Calculated properties

| compound | symmetry | system | theory | calculated band gap [eV] | experimental value |
|---|---|---|---|---|---|
| SrReO3(0 0 1) surface | C2/m, #12 | 12.5 Å film | PBEsol | 0.00 | - |
| Hf2ZrS4Se2 | Cm, #8 | - | MGGAC | 1.35 | - |
| Rb2PdO2(0 1 0) surface | Cmc2_1, #36 | 16.8 Å film | HSE06 | 1.09 | - |
| Rh4Ag5 | I4/mmm, #139 | - | PBEsol+DMFT | 0.00 | - |
| MgLaPd2Zn | I-4m2 | (100) surface, 6.0 Å film | HSE06 | 0.00 | - |
| NbNi2(0 0 1) surface | I4/mmm, #139 | 15.6 Å film | PBEsol+DMFT | 0.00 | - |
| PaO2 | Fm-3m | - | HISS | 0.00 | - |
| CdZn3S4 | Pmn21 | - | PBEsol | 1.66 | Cd0.25Zn0.75S (alloy, P63mc): band gap 3.2 eV (film, optical absorption) |
| L12 TiIr3 | - | - | r2SCAN+rVV10 | 0.00 | - |
| CaMnFeSi2(1 0 0) surface | I-4m2, #119 | 5.8 Å film | PBEsol | 0.00 | - |
| CuO2 | R-3m | sheet, 4 layers | r2SCAN+D4 | 0.00 | - |
| UPb2TeO8 | P21/c | - | HISS | 4.52 | - |